Calculated properties

We ran r²SCAN on Sn$_{2}$CuCoZr$_{2}$ in #156 and found that its magnetic moment per atom is 0.00 μ_B/atom. We ran r²SCAN+rVV10 on AlInLi$_{2}$Te$_{4}$ in #5 and found that its magnetic moment per atom is 0.00 μ_B/atom. We ran r²SCAN+rVV10 on Bi$_{2}$Se$_{2}$S in #62 and found that its magnetic moment per atom is 0.00 μ_B/atom. When AuAsI in #2 is calculated with r²SCAN+rVV10, the magnetic moment per atom is 0.00 μ_B/atom. When K2Y4Cu4Se9 in C2/m is calculated with r²SCAN+rVV10, the magnetic moment per atom is 0.00 μ_B/atom. When monoclinic gallium sesquioxide is calculated with r²SCAN+rVV10, the magnetic moment per atom is 0.00 μ_B/atom. We ran r²SCAN on Ru$_{4}$Cu$_{3}$SrO$_{12}$ in #204 and found that its magnetic moment per atom is 0.25 μ_B/atom. When In$_{4}$Cs$_{2}$O$_{7}$ in #162 is calculated with r²SCAN, the magnetic moment per atom is 0.00 μ_B/atom. When Ti$_{8}$Al$_{7}$CuN$_{16}$ in #2 is calculated with GGA-PBEsol, the magnetic moment per atom is 0.00 μ_B/atom. We ran r²SCAN on FeTaB$_{3}$ in #63 and found that its magnetic moment per atom is 0.00 μ_B/atom. We ran rev-vdW-DF2 on Bi2In2Te5 in P-3m1 and found that its magnetic moment per atom is 0.00 μ_B/atom. When Ga$_{3}$Fe$_{2}$ in #139 is calculated with r²SCAN, the magnetic moment per atom is 0.00 μ_B/atom. When Y$_{2}$Dy$_{3}$S$_{7}$ in #12 is calculated with r²SCAN (remark: 4f moments left out), the magnetic moment per atom is 0.00 μ_B/atom. When tantalum dioxide bromide (TaO$_{2}$Br) in #63 is calculated with HSE06, the magnetic moment per atom is 0.00 μ_B/atom. We ran r²SCAN on LiPd2Ag3 in Cmmm and found that its magnetic moment per atom is 0.00 μ_B/atom. We ran r²SCAN on BaTeS3 in Pnma and found that its magnetic moment per atom is 0.00 μ_B/atom. When Ni$_{3}$Fe$_{2}$ in #12 is calculated with r²SCAN, the magnetic moment per atom is 1.59 μ_B/atom. When Fe0.4Ni0.6 (alloy, Fm-3m) is measured, the saturation moment per atom is 1.5 μB (magnetisation). We ran r²SCAN on Pt$_{15}$RuB$_{16}$ in #8 and found that its magnetic moment per atom is 0.00 μ_B/atom. When zinc(II) sulfate (ZnSO$_{4}$) in #216 is calculated with HSE06, the magnetic moment per atom is 0.00 μ_B/atom. When Zr$_{15}$MnCa$_{16}$O$_{48}$ in #2 is calculated with r²SCAN0 (remark: the magnetic order is undecided), the magnetic moment per atom is 0.04 μ_B/atom. We ran r²SCAN on rhombohedral BaBiO3 in R-3 and found that its magnetic moment per atom is 0.00 μ_B/atom. When TlRbO in #12 is calculated with r²SCAN+rVV10, the magnetic moment per atom is 0.00 μ_B/atom. We ran r²SCAN on CdCo$_{4}$ in #87 and found that its magnetic moment per atom is 1.53 μ_B/atom. We ran HSE06 on RhAl$_{7}$La$_{24}$O$_{48}$ in #8 (remark: the magnetic order is undecided) and found that its magnetic moment per atom is 0.03 μ_B/atom.